First-principles data

Crystal  Symmetry  Case  Functional  Result  measured
α-LiAlO2  R-3m  (11-20) plane strained biaxially by +1.6%, remaining dimensions unchanged  DFT-r2SCAN  computed band gap 7.2 eV  -
galena (PbS)  Fm-3m  under 4.5 GPa  DFT-PBEsol  average volume per atom 24 Å³ per atom  PbS (Fm-3m) at ambient pressure: volume = 26.15 Å³/atom (diffraction)
LaMg3  Fm-3m  -  DFT-PBEsol  computed band gap 0.0 eV  band gap = 0 eV (a metal, no gap)
beta-PdCu  -  +1% uniaxial deformation along [110]  MACE-MPA-0 (machine-learned potential)  strain energy per atom 0.439 meV atom⁻¹; uniaxial stress (tension positive) 1.054 GPa  -
MoW2  I4/mmm  on the lattice of NbW2  PET-OMAD-S (machine-learned potential)  elastic stiffness constant C44 93.20 GPa; Poisson's ratio νH in the Hill approximation 0.321; vL (polycrystal) 4.860 km s⁻¹; polycrystalline shear wave velocity 2.495 km s⁻¹; Debye temperature ΘD from the average sound velocity 328.2 K  -
gamma-MoC  P-6m2  -1.5% uniaxial deformation along [11-20]  DFT-PBEsol  room-temperature resistivity 8 uOhm cm  unstrained MoC (hexagonal): resistivity = 50 μΩ cm
Nb2InC  P63/mmc  with the lattice vectors of Nb2AlC  DFT-PBEsol  ⟨dNN⟩ 2.327 Å; In-site bond length averaged over the 12 nearest neighbours 2.996 Å  -
L12 LuAl3  -  -  DFT-r2SCAN  average volume per atom 18 Å³ per atom  -